Computed values

cubic zinc telluride [F4̄3m, no. 216], +3% uniaxial strain along [110] / DFT-PBE / D_calc: 5.359 g/cm³ / ⟨d_NN⟩: 2.677 angstrom / minimum distance from Zn to its nearest neighbors: 2.677 angstrom / maximum first-shell bond length around zinc: 2.701 angstrom / average Poisson strain: -0.805 % [experiment: unstrained ZnTe (F-43m): density 5.636 g/cm³ (300 K)]
TaTiAl6 [P-6m2] / DFT-PBEsol / D_calc: 5.171 g/cm³ / ⟨d_NN⟩: 2.772 angstrom / unit-cell parameter a: 5.567 angstrom / c-axis lattice parameter: 4.674 angstrom / ⟨d_NN⟩ (Ti site, 12-fold coordination): 2.811 angstrom
cubic Cu₂AgSn [Fm3̄m, no. 225] / DFT-r2SCAN (remark: doubtful) / D_calc: 9.375 g/cm³ / ⟨d_NN⟩: 2.730 angstrom / unit-cell parameter a: 6.304 angstrom / ⟨d_NN⟩ (Ag site, 8-fold coordination): 2.730 angstrom
hexagonal WNbS₂Te₂ [P6̄m2, no. 187] / PBE+D3(BJ) / D_calc: 7.975 g/cm³ / ⟨d_NN⟩: 2.611 angstrom / unit-cell parameter a: 3.280 angstrom / c-axis lattice parameter: 13.32 angstrom / ⟨d_NN⟩ (Nb site, 6-fold coordination): 2.786 angstrom
rock-salt lead monotelluride / DFT-PBEsol / D_calc: 8.312 g/cm³ / ⟨d_NN⟩: 3.222 angstrom / unit-cell parameter a: 6.444 angstrom / ⟨d_NN⟩ (Te site, 6-fold coordination): 3.222 angstrom [experiment: density 8.15 g/cm³ (altaite, natural mineral), a = 6.45 Å (single crystal, single-crystal X-ray diffraction)]
hexagonal Mg₂MoN₂Br [P6̄m2, no. 187] / DFT-PBEsol / D_calc: 5.063 g/cm³ / ⟨d_NN⟩: 2.207 angstrom / unit-cell parameter a: 3.115 angstrom / c-axis lattice parameter: 9.856 angstrom / ⟨d_NN⟩ (Br site, 2-fold coordination): 2.509 angstrom
Ni3O4 [Fd-3m], +3% biaxial strain in the (001) plane / DFT-PBEsol / D_calc: 6.110 g/cm³ / ⟨d_NN⟩: 1.898 angstrom / minimum distance from O to its nearest neighbors: 1.895 angstrom / maximum first-shell bond length around oxygen: 1.949 angstrom / ε_⊥ (normal to the (001) plane): -4.217 %
zinc-blende CuCl [F-43m], -0.75% biaxial strain in the (110) plane / DFT-PBE / D_calc: 4.141 g/cm³ / ⟨d_NN⟩: 2.340 angstrom / minimum distance from Cu to its nearest neighbors: 2.340 angstrom / maximum first-shell bond length around copper: 2.350 angstrom / ε_⊥ (normal to the (110) plane): 0.894 % [experiment: unstrained CuCl (sphalerite, F-43m): density 4.139 g/cm³ (298 K, X-ray density)]
ScAlAs2 [Pnma] / DFT-PBEsol / D_calc: 4.809 g/cm³ / ⟨d_NN⟩: 2.599 angstrom / unit-cell parameter a: 5.467 angstrom / lattice constant b: 5.318 angstrom / c-axis lattice parameter: 10.54 angstrom / shortest Al–X distance (X any atom): 2.570 angstrom
β-brass (CuZn) [Pm-3m] / DFT-PBEsol / D_calc: 8.662 g/cm³ / ⟨d_NN⟩: 2.523 angstrom / unit-cell parameter a: 2.913 angstrom / shortest Cu–X distance (X any atom): 2.523 angstrom [experiment: density 8.32 g/cm³ (zhanghengite, calculated from X-ray cell), a = 2.94 Å (β', B2, phase below 450 °C)]
hexagonal Hf₆BiSb [P6̄m2, no. 187] / DFT-PBE / D_calc: 13.16 g/cm³ / ⟨d_NN⟩: 3.090 angstrom / unit-cell parameter a: 6.273 angstrom / c-axis lattice parameter: 5.189 angstrom / ⟨d_NN⟩ (Hf site, 12-fold coordination): 3.147 angstrom
trigonal TiCrC [P3m1, no. 156] / DFT-PBE / D_calc: 5.483 g/cm³ / ⟨d_NN⟩: 2.024 angstrom / unit-cell parameter a: 2.920 angstrom / c-axis lattice parameter: 4.589 angstrom / ⟨d_NN⟩ (Cr site, 3-fold coordination): 1.982 angstrom
Al3B3N5As [P3m1] / rev-vdW-DF2 / D_calc: 2.774 g/cm³ / ⟨d_NN⟩: 1.756 angstrom / unit-cell parameter a: 2.971 angstrom / c-axis lattice parameter: 20.23 angstrom / ⟨d_NN⟩ (As site, 3-fold coordination): 2.048 angstrom
orthorhombic Zr₂MoN₃ [Immm, no. 71] / DFT-PBE / D_calc: 7.725 g/cm³ / ⟨d_NN⟩: 2.236 angstrom / unit-cell parameter a: 3.177 angstrom / lattice constant b: 4.521 angstrom / c-axis lattice parameter: 9.590 angstrom / ⟨d_NN⟩ (Zr site, 6-fold coordination): 2.251 angstrom
BiPb2TaO6 [Fm-3m] / DFT-PBE / D_calc: 9.405 g/cm³ / ⟨d_NN⟩: 2.234 angstrom / unit-cell parameter a: 8.599 angstrom / ⟨d_NN⟩ (Bi site, 6-fold coordination): 2.307 angstrom
orthorhombic VSeO₅ [Pnma, no. 62] / DFT-PBE / D_calc: 3.437 g/cm³ / ⟨d_NN⟩: 1.686 angstrom / unit-cell parameter a: 11.39 angstrom / lattice constant b: 5.362 angstrom / c-axis lattice parameter: 6.641 angstrom / ⟨d_NN⟩ (V site, 6-fold coordination): 1.941 angstrom